Sc4IrCuAl2 in R-3m, -1% biaxial strain in the (0001) plane by DFT (PBE) -> strain component in the direction normal to (0001) 0.522 %
Li8GeO6 in P63cm, +1.5% uniaxial strain along [1-100] by DFT-LDA -> average volume per atom 8.9 Å3/atom; vs experiment: unstrained Li8GeO6 (P63cm): volume 9.37 Å³/atom (diffraction)
ordered W0.5Mo0.5O3 in P4mm by DFT (PBEsol) (remark: doubtful) -> lowest Γ-point phonon frequency excluding acoustic modes (imaginary reported as negative) -410.2 cm⁻¹
bcc antimony by DFT (PBE) -> density of states within about 0.2 eV of the Fermi energy 0.628 states/eV per atom, mean Fermi speed 14.11 10⁵ m/s
WRuIr2O8 in Cmmm, -2% biaxial strain in the (100) plane by DFT (PBE) -> a-axis length 6.575 angstrom, cell parameter along the b axis 6.508 angstrom, unit-cell parameter c 6.066 angstrom, calculated density 10.20 g/cm3, mean nearest-neighbor separation 1.950 angstrom, shortest Ir–neighbor distance in the first coordination shell 1.967 angstrom
low quartz (silica), +2.4% uniaxial strain along [0001] by Tersoff (force field) -> energy relative to the unstrained structure 1.683 meV per atom, uniaxial stress (+ tensile, − compressive) 1.664 GPa
layered Li2MnO3, -0.75% uniaxial strain along [100] by MACE-MPA-0 (machine-learned potential) (remark: not the ground state) -> average volume per atom 8.7 Å3/atom; vs experiment: unstrained Li2MnO3 (C2/m): volume 8.24 Å³/atom (diffraction)
NaLiTa2O6 in Cmmm by r2SCAN meta-GGA -> a-axis length 7.661 angstrom, cell parameter along the b axis 7.699 angstrom, unit-cell parameter c 3.943 angstrom, calculated density 6.965 g/cm3, mean nearest-neighbor separation 2.068 angstrom
GeSSe in P3m1 by PET-OMat-S+D3(BJ) (machine-learned potential) (remark: without LO-TO splitting) -> highest optical phonon frequency at Γ 347 cm⁻¹
Ga2AsSb in P-4m2, on the lattice of In2AsSb by WC -> calculated band-gap energy 0.00 eV; vs experiment: unstrained GaAs0.5Sb0.5 (alloy, F-43m): band gap 0.81 eV
MgCr2O4 (magnesium chromite) in Cmc21, -1% uniaxial strain along [001] by DFT (PBE) -> highest spin magnetic moment among all atomic sites 2.280 μ_B, energy relative to the unstrained structure 0.858 meV per atom, uniaxial stress (+ tensile, − compressive) -2.850 GPa; vs experiment: unstrained MgCr2O4 (I41/amd): ordered moment 1.94 μB (for Cr, neutron diffraction)
ordered Mg0.5Zn0.5Cl2 in C2/m, -1.6% biaxial strain in the (100) plane by PBEsol+D3 -> average volume per atom 20.3 Å3/atom
La2TaNbO8 in P2, -1% uniaxial strain along [001] by DFT (PBEsol) -> me* 2.24 m_0
TaMoS3Se in P3m1, -1% uniaxial strain along [1-100] by rev-vdW-DF2 -> average volume per atom 19.2 Å3/atom
CdZn2Se3 in P63mc by DFT (PBE) -> E_form -0.66 eV per atom
Ge2As2Te5 in P-3m1, +2.4% biaxial strain in the (0001) plane by rVV10 -> average volume per atom 29.7 Å3/atom
FeGe2 (iron digermanide) in Fmmm, -1% biaxial strain in the (110) plane by DFT (PBEsol) -> net magnetic moment μ 0.00 Bohr magnetons per atom
CSi2 in C2/m by DFT (PBE) -> mean distance d_avg of the 4 nearest atoms from the C site 1.855 angstrom
NaLi2F3 in P2/m by HSE06@PBE -> calculated minimum direct band gap 9.854 eV
YCd3 in Fm-3m, at 3 GPa by rSCAN -> density of states within about 0.2 eV of the Fermi energy 0.293 states/eV per atom, mean Fermi speed 9.163 10⁵ m/s
PbZnSSe in R3m by PET-OMat-S (machine-learned potential) -> average volume per atom 26.7 Å3/atom
ordered MgSe0.75Te0.25 in P3m1 by HSE06@PBE -> calculated band-gap energy 2.47 eV
AgSbOSe in P3m1 by MACE-MPA-0 (machine-learned potential) -> E_form -0.27 eV per atom
InGa2P3 in P63mc by r2SCAN meta-GGA -> K0 79 GPa